DFT results

When HfO2 (P21/c) at ambient pressure is measured, the highest zone-centre phonon is 773 cm⁻¹ (Raman scattering).
Task: estimate the PET-OMAD-S (machine-learned potential) result for anatase hafnium oxide (space group I4_1/amd) (at 3 GPa) (remark: without LO-TO splitting).
Answer: maximum zone-center phonon frequency (no LO-TO splitting) 655 cm⁻¹